First-principles data

Al$_8$Se$_5$S$_3$ (Pm)
functional: PET-OMat-S+D3(BJ) (machine-learned potential)
average volume per atom: 23.5 Å³ per atom

Li$_2$FeNi$_3$O$_8$ (R-3m), (0001) biaxial strain, ε = +2.25%
functional: LDA
strain perpendicular to the (0001) plane: -1.621 %

MoW$_2$S$_9$ (Cmmm)
functional: r²SCAN
formation enthalpy: -0.10 eV per atom

CdZn$_3$Se$_4$ (P-43m), (001) biaxial strain, ε = +0.8%
functional: Stillinger-Weber (force field)
average volume per atom: 24.1 Å³ per atom

tin dioxide (C2)
functional: GGA-PBEsol
average Sn-site bond length (4 nearest neighbors): 1.947 angstrom

KSnAs (P6$_3$mc)
functional: MS2
calculated VBM–CBM gap: 0.78 eV
observed: optical gap 0.65 eV (from a Tauc plot for an indirect gap, at an unstated temperature, by diffuse reflectance)

sodium tetrabromogallate (Cmcm)
functional: r²SCAN
remark: doubtful: it includes the strain energy of another functional's geometry
formation enthalpy: -1.37 eV per atom

MgCdZn$_2$Se$_4$ (Pm)
functional: GGA-PBEsol
effective mass of electrons: 0.11 mₑ